First-principles data

Q: What does PET-OMAD-S (machine-learned potential) give for In3BP4 in P-43m, cubic?
A: The mean atomic volume is 21.2 A^3/atom.

Task: estimate the GGA-PBEsol result for cubic FeVSb (at a pressure of 2 GPa).
Answer: mean atomic volume 15.4 A^3/atom

Q: What does WC give for blue gold (In2Au)?
A: The mean atomic volume is 23.3 A^3/atom.
In experiments on it, the volume is 22.91 Å³/atom (diffraction).

Task: estimate the MEAM (force field) result for hcp Ti (at a pressure of 15 GPa).
Answer: mean atomic volume 15.8 A^3/atom
In the lab, Ti (P63/mmc) at ambient pressure shows a volume of 17.66 Å³/atom (diffraction).

Task: estimate the SevenNet-0 (machine-learned potential) result for antifluorite Rb2S in Fm-3m (-0.8% biaxial strain in the (001) plane).
Answer: mean atomic volume 39.7 A^3/atom
In experiments on unstrained Rb2S (Fm-3m), the volume is 37.31 Å³/atom (diffraction).

Task: estimate the PBE+D4 result for K in Im-3m, cubic.
Answer: mean atomic volume 70.7 A^3/atom
Experimentally, it has a volume of 72.23 Å³/atom (78 K, diffraction).

Task: estimate the TPSS result for OsRu2Ti3 in P-3m1, trigonal.
Answer: mean atomic volume 14.5 A^3/atom

Q: What does GGA-PBE give for ordered In0.5Ga0.5Sb in P4/mmm, tetragonal?
A: The mean atomic volume is 27.2 A^3/atom.

Q: What does GGA-PBEsol give for rock-salt LaS in Fm-3m?
A: The mean atomic volume is 24.4 A^3/atom.
In experiments on LaS (Fm-3m), the volume is 24.24 Å³/atom (diffraction).

Q: What does GGA-PBEsol give for ordered Rb0.5K0.5H in P4/mmm, tetragonal?
A: The mean atomic volume is 24.1 A^3/atom.

Q: What does PET-OMAD-S (machine-learned potential) give for InBNP in P3m1, trigonal?
A: The mean atomic volume is 13.7 A^3/atom.

Q: What does PBE+D3 give for body-centered tetragonal In (uniaxially strained by -2.4% along [100])?
A: The mean atomic volume is 26.4 A^3/atom.
As measured, unstrained In (I4/mmm) has a volume of 26.02 Å³/atom (diffraction).